When tetragonal copper nitroprusside (FeCuC5N6O) is calculated with HSE06, the volume is 20 Å³ per atom. When Rb2AlF6 (P-3m1) is calculated with SevenNet-l3i5 (machine-learned potential), the volume is 17 Å³ per atom. When Cr3Si (Pm-3n) (-2% biaxial strain in the (111) plane) is calculated with r²SCAN, the volume is 11 Å³ per atom. Measurements on unstrained Cr3Si (Pm-3n) find a volume of 11.81 Å³/atom (diffraction). We ran PET-OMat-S (machine-learned potential) on V4ZnAlC2 (P-6m2) and found that its volume is 12 Å³ per atom. We ran BEEF-vdW on diindium pentatelluride(I) and found that its volume is 39 Å³ per atom. Experimentally, In2Te5 (C2/c) has a volume of 35.19 Å³/atom (diffraction). When Bi2SSe2 (R-3m) is calculated with HSE06+D3, the volume is 28 Å³ per atom. We ran r²SCAN on TaTiMo4 (P-3m1) and found that its volume is 16 Å³ per atom. We ran vdW-DF3-opt1 on Au3SF2 (Immm) and found that its volume is 17 Å³ per atom. When CoNiGeSi3 (R3m) (under uniaxial strain of +0.8% in the [0001] direction) is calculated with SevenNet-l3i5 (machine-learned potential), the volume is 14 Å³ per atom. When Nb5Mo3C4 (Cm) is calculated with r²SCAN+D3(BJ)-ATM, the volume is 13 Å³ per atom. When BaCu2Bi2 (P4/nmm) is calculated with PET-OMat-S (machine-learned potential), the volume is 26 Å³ per atom. When CoNi2IrAl4 (Pmmm) is calculated with r²SCAN, the volume is 12 Å³ per atom. When GaAl2PAs2 (I-4m2) (under uniaxial strain of +2% in the [001] direction) is calculated with PBEsol, the volume is 22 Å³ per atom. When MgHfF6 (Fm-3m) is calculated with PET-MAD-S 1.6 (machine-learned potential), the volume is 16 Å³ per atom. We ran PET-MAD-S 1.6 (machine-learned potential) on AgLi2LaP2 (P-3m1) (under uniaxial strain of -3% in the [0001] direction) and found that its volume is 18 Å³ per atom. When Sc2HfIr2 (P-3m1) (under uniaxial strain of +1.5% in the [11-20] direction) is calculated with HSE06, the volume is 20 Å³ per atom.